First-principles data

crystal  space group  system  functional  remark  result  experiment
Sc3Te4  No. 220  -  PBEsol  -  N(E) within ~0.4 eV of E_F 0.837 states/eV per atom  -
Ag8Ga  No. 139  -  GFN1-xTB (tight binding)  without LO-TO splitting  top zone-centre optical mode 151 cm⁻¹  -
La9Co2Sn3  No. 164  -  PBEsol  -  N(E) within ~0.4 eV of E_F 0.853 states/eV per atom  -
SrSn3Ti4O12  No. 38  uniaxial [010] strain of -1%  PBEsol  doubtful  reciprocal of the direction-averaged inverse hole effective mass 0.760 m₀  -
Ta4ReTe10  Cm  -  rVV10  -  theoretical E_gap 0.00 eV  -
ZrPt2Se5Te  No. 8  -  PET-MAD-S 1.6 (machine-learned potential)  doubtful: it includes the strain energy of another functional's geometry  heat of formation -0.73 eV per atom  -
CsLiHgTe2  I-4m2  -  PET-MAD-S 1.6 (machine-learned potential)  -  V/N 34.2 Å3/atom  -
AgLiAl2Te4  No. 82  -  AM05  -  reciprocal of the direction-averaged inverse hole effective mass 0.399 m₀  -
Fe3PdPtNi7  No. 47  -  r²SCAN+rVV10  -  V/N 11.6 Å3/atom  -
Pr2Zr2O5S2  No. 139  at 2.5 GPa  PBEsol  -  V/N 16.7 Å3/atom  -
HgCd3S3Te  No. 156  -  Stillinger-Weber (force field)  -  C44 27.04 GPa; polycrystalline Poisson's ratio ν (Hill average) 0.284; polycrystalline P-wave velocity 4.046 km/s; transverse acoustic velocity v_T in polycrystalline form 2.223 km/s; Debye characteristic temperature from elastic data 246.1 K  -
Pb4SnS3Se2  No. 139  uniaxial [110] strain of +1%  AM05  -  theoretical E_gap 0.20 eV  -
SrWNiAs2  No. 119  -  r2SCAN  -  K_0 80 GPa  -
Sn2PbCdTe4  No. 65  -  PET-OMat-S (machine-learned potential)  -  heat of formation -0.32 eV per atom  -
InGaAsSb  No. 123  at 1 GPa  r²SCAN+rVV10  -  N(E) within ~0.2 eV of E_F 0.525 states/eV per atom; average v_F 8.393 10⁵ m/s  -
MgCd5S4Te2  No. 156  -  PBEsol  -  lowest zone-center optical phonon frequency (negative if imaginary) 17.04 cm⁻¹  -
Mn5FePt2Ni8  No. 2  -  PBEsol  -  N(E) within ~0.4 eV of E_F 1.211 states/eV per atom; degree of spin polarisation around E_F 13.29 %; largest atomic spin magnetic moment 3.244 μ_B  -
MgC2  No. 136  biaxially strained by -0.75% in the (110) plane  PET-MAD-S 1.6 (machine-learned potential)  -  V/N 12.7 Å3/atom  -
BeMg2Se2Te  P3m1  -  LDA  -  CBM effective mass 0.19 m₀  -
LaCuGe  No. 187  (0001) biaxial strain, ε_∥ = +1.5%, ε_⊥ = 0  HSE06  -  lowest zone-center optical phonon frequency (negative if imaginary) 90.21 cm⁻¹  -
CdMg4O5  I4/mmm  -  PBEsol  -  reciprocal of the direction-averaged inverse hole effective mass 0.628 m₀  -
NbCo2  P63/mmc  -1.5% biaxial strain in the (10-10) plane  PBEsol  -  V/N 12.0 Å3/atom  unstrained NbCo2 (Fd-3m): volume 12.95 Å³/atom (diffraction)
ZrGeO4  P4/nbm  +2% biaxial strain in the (001) plane, other dimensions held  evGW0@r²SCAN  -  theoretical E_gap 5.41 eV  -
InGaAlSb3  No. 8  -  r²SCAN+D3(BJ)-ATM  doubtful: it includes the strain energy of another functional's geometry  heat of formation -0.21 eV per atom  -